{"compound": "CdNiO2", "space_group": "R-3m", "method": "DFT-LDA", "maximum local spin moment [μ_B]": 1.435}
{"compound": "wurtzite cadmium sulfide", "system": "As_S center, under -0.8% of biaxial strain in the (0001) plane, 25% As", "method": "DFT-LDA", "computed energy of the lowest unoccupied state relative to the highest occupied state [eV]": 0.000}
{"compound": "orthorhombic ordered Hf₀.₅Zr₀.₂₅Ti₀.₂₅NBr", "space_group": "Fmm2", "system": "freestanding sheet, 1 layer", "method": "PBE+D3(BJ)", "electron effective mass [m_0]": 0.34}
{"compound": "YLuSc2O6", "space_group": "R3", "method": "HSEsol", "computed electronic band gap [eV]": 6.01}
{"compound": "Ti3GeO8", "space_group": "P3m1", "method": "GGA-PBEsol", "mass per unit volume [g/cm^3]": 2.035, "mean nearest-neighbour (NN) spacing [Å]": 1.776, "length of lattice vector a [Å]": 5.830, "cell parameter along the c axis [Å]": 9.541, "average distance from Ti to its 4 nearest neighbors [Å]": 1.801, "average distance from Ge to its 4 nearest neighbors [Å]": 1.743}
{"compound": "tetragonal In₂PN", "space_group": "P4̄m2", "method": "r²SCAN", "cell volume per atom [Å³/atom]": 20.2}
{"compound": "rhombohedral ordered InSe₀.₅S₀.₅", "space_group": "R3m", "system": "freestanding sheet, 1 layer", "method": "PBE+D3(BJ)", "remark": "doubtful", "directional harmonic mean hole mass ⟨1/m_h*⟩⁻¹ [m_0]": 3.848}
{"compound": "orthorhombic NiCuO₄(110) surface", "space_group": "Imma", "system": "4.0 Å film", "method": "GGA-PBEsol", "remark": "doubtful", "density of states within about 0.2 eV of the Fermi energy [states/eV per atom]": 0.449, "spin polarisation in the vicinity of the Fermi level [%]": -69.50}
{"compound": "rhombohedral CuZn", "space_group": "R3̄m", "expt.": "CuZn (zhanghengite, Pm-3m): density = 8.32 g/cm³ (calculated from X-ray cell)", "method": "GGA-PBEsol", "length of lattice vector a [Å]": 4.115, "cell parameter along the c axis [Å]": 5.061, "mass per unit volume [g/cm^3]": 8.654, "mean nearest-neighbour (NN) spacing [Å]": 2.521, "average distance from Zn to its 8 nearest neighbors [Å]": 2.523}
{"compound": "monoclinic NbW₃S₈", "space_group": "Cm", "system": "freestanding sheet, 1 layer", "method": "r2SCAN+D3(BJ)", "formation energy from the elements [eV atom⁻¹]": -0.96}
{"compound": "rhombohedral ordered YSc₀.₅Al₀.₅N₂(112̄0) surface", "space_group": "R3m", "system": "8.1 Å film", "method": "GGA-PBEsol", "E_surf [J/m²]": 2.19}
{"compound": "K3Pb", "space_group": "Pm-3m", "method": "GGA-PBEsol", "direction-averaged ω_p [eV]": 2.573, "⟨ρλ⟩ (orientational average) [10⁻¹⁶ Ω m²]": 25.69}
{"compound": "trigonal ordered ZnS₀.₅Se₀.₅", "space_group": "P3m1", "system": "V_Zn⁰ center (next to 1 S and 3 Se), 36-atom cell, from the pure elements", "method": "GGA-PBEsol", "E_f [eV]": 3.24}
{"compound": "trigonal CaZn₂Sb₂(112̄0) surface", "space_group": "P3̄m1", "system": "4.4 Å film", "method": "PET-OMat-S (machine-learned potential)", "E_surf [J/m²]": 0.37}
{"compound": "Hf2TiNb3N6", "space_group": "P3m1", "system": "Se substituting for N (site 1 of 6), 1 in 24", "method": "GGA-PBE", "density of states within about 0.4 eV of the Fermi energy [states/eV per atom]": 0.339}
{"compound": "WSSe", "system": "sheet", "method": "revPBE", "remark": "doubtful", "electron affinity (EA) [eV]": 3.70}
{"compound": "beta-zirconium monosilicide", "space_group": "Cmcm", "expt.": "a = 3.752, b = 9.9, c = 3.749 Å (powder, Debye-Scherrer X-ray diffraction, on the paper's own axes)", "method": "GGA-PBEsol", "length of lattice vector a [Å]": 3.727, "b-axis lattice constant [Å]": 9.879, "cell parameter along the c axis [Å]": 3.744}
{"compound": "rock-salt HfC", "space_group": "Fm-3m", "system": "(001) surface, 14.0 Å film", "expt.": "HfC (phase not stated): mean surface energy = 1.825 J/m² (1773 K, multiphase equilibrium)", "method": "GGA-PBE", "E_surf [J/m²]": 1.73}
{"compound": "trigonal In₅GaP₃As₃", "space_group": "P31m", "method": "GGA-PBE", "mass per unit volume [g/cm^3]": 4.937, "mean nearest-neighbour (NN) spacing [Å]": 2.545, "length of lattice vector a [Å]": 7.323, "cell parameter along the c axis [Å]": 6.965, "average distance from In to its 4 nearest neighbors [Å]": 2.629, "average distance from Ga to its 4 nearest neighbors [Å]": 2.452}
{"compound": "monoclinic HfVO₄(001) surface", "space_group": "P2₁", "system": "5.0 Å film", "method": "HSE", "E_vac − E_VBM [eV]": 4.60}
{"compound": "B2 HfRu(110) surface", "space_group": "Pm3̄m", "system": "13.6 Å film", "method": "DFT-LDA", "electron work function [eV]": 4.54}
{"compound": "CsYHgSe3", "space_group": "Cmcm", "system": "(110) surface, 8.1 Å film", "method": "HSE06@PBE", "E_vac − E_VBM [eV]": 5.77}
{"compound": "orthorhombic bismuth selenide", "space_group": "Pnma", "expt.": "Bi2Se3 (tetradymite, R-3m): band gap = 0.27 eV (298 K)", "method": "HSE06@PBE", "computed electronic band gap [eV]": 1.43}
{"compound": "rhombohedral ordered LiTa₀.₅Nb₀.₅O₃", "space_group": "R3", "system": "Zr_Nb center, 1 in 4", "method": "GGA-PBEsol", "computed max. energy gap near E_F [eV]": 3.975, "computed energy of the lowest unoccupied state relative to the highest occupied state [eV]": 0.000}
{"compound": "hexagonal NiPt(112̄0) surface", "space_group": "P6̄m2", "system": "9.5 Å film", "method": "MACE-MPA-0 (machine-learned potential)", "E_surf [J/m²]": 1.92}
{"compound": "orthorhombic zirconium silicate", "space_group": "Pmc2₁", "expt.": "ZrSiO4 (I41/amd): volume = 10.90 Å³/atom (diffraction)", "method": "rev-vdW-DF2", "cell volume per atom [Å³/atom]": 17.5}
{"compound": "ScIn3AlGaN6", "space_group": "Cm", "method": "PET-OMAD-S (machine-learned potential)", "bulk modulus B_0 [GPa]": 148}
{"compound": "hexagonal MoSiC₂(101̄0) surface", "space_group": "P6₃mc", "system": "5.4 Å film", "method": "GGA-PBEsol", "remark": "doubtful", "density of states within about 0.2 eV of the Fermi energy [states/eV per atom]": 0.213}
{"compound": "BaTaO3", "space_group": "Pm-3m", "method": "GGA-PBEsol", "cell volume per atom [Å³/atom]": 13.5}
{"compound": "SnSiS2Se2", "space_group": "Pm", "method": "PET-OMat-S+D3(BJ) (machine-learned potential)", "G_Hill [GPa]": 19.41, "E_VRH [GPa]": 49.47, "isotropic Poisson ratio (VRH)": 0.274}
{"compound": "CuAu-type NaBi", "method": "GGA-PBE", "cell volume per atom [Å³/atom]": 29.5}
{"compound": "GeSiO4", "space_group": "Cmmm", "system": "(100) surface, 6.1 Å film", "method": "DFT-LDA", "remark": "doubtful: it includes the strain energy of another functional's geometry", "E_surf [J/m²]": 1.36}